Computed values

orthorhombic Sn4SSe2Te (Pmm2), (001)-plane biaxial strain: +1% by LAK → calculated band-gap energy 0.00 eV
TaMoIn6 (P4/mmm), +1.5% biaxial strain in the (100) plane by SevenNet-l3i5 (machine-learned potential) → strain-induced change in total energy 0.862 meV/atom, avg. in-plane stress (+ = tension) 0.359 GPa
MnRhIn2 (Fm-3m), at 3 GPa by DFT-PBE → average volume per atom 17.1 Å^3/atom
tetragonal NbFeBa2O6 (P4/mmm) by DFT-PBEsol (remark: not the ground state; without LO-TO splitting) → highest optical phonon frequency at Γ 604 1/cm
trigonal MoW3S2Se6 (P3m1), (0001)-plane biaxial strain: -1.6% by DFT (LDA) → hole effective mass mh* harmonically averaged over directions 1.111 m_e
Nb4C3N (Pm-3m) by PET-MAD-S 1.6 (machine-learned potential) → compression modulus 244 GPa
cubic Al2Ca (Fd-3m), constrained to the CaPd2 lattice by revTPSS → electronic density of states near the Fermi level (within about 0.2 eV) 0.445 states/eV per atom
monoclinic Bi4SbO4I (C2/m) by DFT (LDA) → electronic density of states near the Fermi level (within about 0.2 eV) 0.086 states/eV per atom
cubic HfWMnBaO6 (F-43m) by DFT-PBEsol → mass density 8.719 g/cm3, average distance from each atom to its closest neighbor 2.122 Å, a-axis lattice constant 7.914 Å, mean distance between the hafnium site and the 12 closest atoms 2.798 Å
chalcopyrite AlCuTe2 by TASK → calculated band-gap energy 2.20 eV [observed: band gap 2.18 eV (single crystal, 80 K, absorption edge from transmission and reflection)]
monoclinic Ni3PtSi4 (Pm) by PET-MAD-S 1.6 (machine-learned potential) → average volume per atom 12.8 Å^3/atom
trigonal BiAuS2 (P3m1), constrained to the AuBiSe2 lattice by DFT-PBEsol → electronic density of states near the Fermi level (within about 0.2 eV) 0.241 states/eV per atom, mean magnitude of the group velocity on the Fermi surface 3.881 10⁵ m/s
orthorhombic SnGeO4 (Cmmm) by GW (G₀W₀@PBE) → calculated Eg^dir 2.641 eV
monoclinic Cu3GeO4 (Cm) by r²SCAN+rVV10 → electronic density of states near the Fermi level (within about 0.2 eV) 0.478 states/eV per atom
orthorhombic InB7P8 (Pmm2) by SCAN (remark: doubtful: it includes the strain energy of another functional's geometry) → E_f 0.23 eV per atom
monoclinic Eu2Na4GeAs4 (Cc) by PBE+U → magnetization M 0.64 μB/atom
trigonal Ga2AsSb (P3m1) by DFT-PBEsol → lowest zone-center optical phonon frequency (negative if imaginary) 40.33 1/cm
trigonal CdGeSb2Te5 (P3m1), (0001)-plane biaxial strain: +2% by PBE0@PBE (remark: doubtful: the step to a band edge, which was taken from another method's bands, may not hold here) → calculated band-gap energy 0.99 eV
rhombohedral ScSbSTe2 (R3m) by DFT (LDA) → E_f -0.87 eV per atom
AlInO3 (R3c) by DFT-PBEsol → calculated Eg^dir 2.395 eV
hexagonal BiGa2Cl (P-6m2), constrained to the Ga2SbCl lattice by DFT-PBE → electronic density of states near the Fermi level (within about 0.2 eV) 0.298 states/eV per atom
tetragonal AlGa4Sb5 (I-4m2) by DFT (LDA) → average volume per atom 27.9 Å^3/atom
trigonal Al3NPSb (P3m1) by revPBE+D3(BJ) → E_f -0.25 eV per atom
ceria (CeO2), (111)-plane biaxial strain: +1% by DFT (LDA) (remark: doubtful) → effective mass of electrons 3.35 m_e